First-principles data

According to DFT-LDA, a 2D slab of monoclinic As₂Te₃ (space group C2/m) (4 layers thick) has a calculated band gap of 0.4 eV. Measurements on bulk As2Te3 (C2/m) find a band gap of 0.43 eV.
According to HSEsol, a 2D slab of rhombohedral GeSb₂Te₄ (space group R3m) (2 layers thick) (remark: doubtful: the step to a band edge, which was taken from another method's bands, may not hold here) has a calculated band gap of 0.0 eV.
According to r2SCAN meta-GGA, the trirutile MgSb₂O₆ (100) surface (7.1 Å slab) has a calculated band gap of 2.3 eV. As measured, bulk MgSb2O6 (P42/mnm) has an optical gap of 4.3 eV (powder, optical).
According to rSCAN, Ag2GeS3 (space group Cmc21) has a calculated band gap of 0.9 eV. Experimentally, it has an optical gap of 2.04 eV (extrapolated as for an indirect gap, at an unstated temperature, by diffuse reflectance, on a polycrystalline sample).
According to HSE06 hybrid DFT, the rhombohedral ordered ZnS₀.₅Se₀.₅ (11-20) surface (space group R3m) (5.9 Å slab) has a calculated band gap of 3.2 eV.
According to DFT-LDA, the rhombohedral Ge₅Si₂C₃ (11-20) surface (space group R3m) (5.2 Å slab) has a calculated band gap of 0.0 eV.
According to PBE+D3(BJ), rhombohedral WSSe (space group R3m) has a calculated band gap of 0.8 eV. When WSSe (R3m) is measured, the optical gap is 1.77 eV (film, 1 layer, 295 K, micro-photoluminescence peak).
At the HSE06 hybrid DFT level, the orthorhombic BiSeI (010) surface (space group Pnma) (4.2 Å slab) shows a calculated band gap of 2.6 eV. In experiments on BiSeI (Pnma), the optical gap is 1.29 eV (roughly, at an unstated temperature, by diffuse reflectance, on a single crystal).
At the LDA+U level, the orthorhombic FeTeS (100) surface (space group Pmn2₁) (5.4 Å slab) (remark: doubtful) shows a calculated band gap of 0.0 eV.
According to DFT (PBEsol), rhombohedral ScBiGa₂O₆ (space group R3) has a calculated band gap of 3.0 eV.
According to DFT-LDA, hexagonal RuNiAl₆ (space group P-6m2) has a calculated band gap of 0.0 eV.
According to WC, tetragonal ZrCuSiP (space group P4/nmm) has a calculated band gap of 0.0 eV.